compound, symmetry, case, theory, remark, result, experiment
V₅Mo, C2/m, -, DFT-PBEsol, without LO-TO splitting, highest Γ-point phonon frequency 270 cm^-1, -
AgTlGeF₆, P312, -, DFT-PBEsol, -, G_H 5.87 GPa; aggregate Young's modulus Y (VRH) 16.37 GPa; C11 50.40 GPa; C12 43.02 GPa; C13 17.10 GPa, -
A15 Mo₃Al, Pm-3n, -, DFT (LDA), -, cell volume per atom 15 Å^3/atom, -
La₂Ni₃Ge, P-6m2, "+1% biaxial strain in the (0001) plane, other dimensions held", DFT-PBEsol, without LO-TO splitting, highest Γ-point phonon frequency 236 cm^-1, -
ZnO, I4cm, -3% biaxial strain in the (110) plane, DFT-r2SCAN, -, perpendicular strain ε_⊥ along the (110) normal 2.614 %, -
NbRhSi, F-43m, -, DFT (LDA), without LO-TO splitting, highest Γ-point phonon frequency 298 cm^-1, -
AgCuIn₂S₂Te₂, C2, -, DFT-r2SCAN, -, cell volume per atom 27 Å^3/atom, -
In2GaAlAs4, P3m1, -, PET-OMAD-S (machine-learned potential), without LO-TO splitting, highest Γ-point phonon frequency 343 cm^-1, -
WFe3Si2, P4/mmm, -0.75% uniaxial strain along [100], HSE12, without LO-TO splitting, highest Γ-point phonon frequency 482 cm^-1, -
SnHfSi2O7, C2, -, optB88-vdW, -, cell volume per atom 13 Å^3/atom, -
1T-VSe₂, -, -, r2SCAN+rVV10, -, cell volume per atom 21 Å^3/atom, -
MgH₄O₂Br₂, C2/m, -, SevenNet-0 (machine-learned potential), -, enthalpy of formation -1.3 eV atom⁻¹, -
L10 FePt, P4/mmm, -, vdW-DF-cx, -, mean density of states in a window of roughly ±0.2 eV centred on E_F 0.640 states/eV per atom; average Fermi velocity 5.056 10⁵ m/s; electron spin polarization in an energy window around E_F -40.06 %; highest spin moment of any atom 2.865 μB, "ordered moment 2.8 μB (for Fe, by neutron diffraction, on a bulk sample)"
Ti3RuCu4, P4/mmm, -, OFR2, -, magnetic moment 0.0 μB per atom, -
Zn₂Sn₃O₈, C2/m, -, DFT-HSE06, -, enthalpy of formation -1.5 eV atom⁻¹, -
LaNi2P2, I4/mmm, -1% biaxial strain in the (001) plane, DFT-HSE06, -, mean density of states in a window of roughly ±0.2 eV centred on E_F 0.423 states/eV per atom, -